Calculated properties

formula  space group  case  theory  remark  mean atomic volume [Å³/atom]  experiment
Hg4 P1  R$\bar{3}$m, No. 166  -  PET-OMat-S (machine-learned potential)  doubtful: it relaxed to a cell whose proportions differ from the given one's by over 8%  24.5  -
Co3 Pd1 Si8  C2/m, No. 12  -  PET-OMat-S (machine-learned potential)  -  13.6  -
α-Ta  -  -  MS2  -  17.6  volume = 18.01 Å³/atom (diffraction)
Al1 Bi2 O6 Sc1  P4/mmm, No. 123  at 1.5 GPa  GGA-PBEsol  -  11.7  -
pseudobrookite MgTi$_{2}$O$_{5}$  -  at 6 GPa  PET-OMat-S (machine-learned potential)  -  11.3  MgTi2O5 (Cmcm) at ambient pressure: volume = 11.37 Å³/atom (diffraction)
Au1 In1 O1  P4/mmm, No. 123  -  SevenNet-l3i5 (machine-learned potential)  -  17.0  -
zinc blende GaAs  -  -1% biaxial strain in the (110) plane  GGA-PBEsol  -  22.4  unstrained GaAs (F-43m): volume = 22.59 Å³/atom (diffraction)
ordered Sn$_{0.25}$Si$_{0.75}$  R3m, No. 160  -  GFN1-xTB (tight binding)  -  24.1  -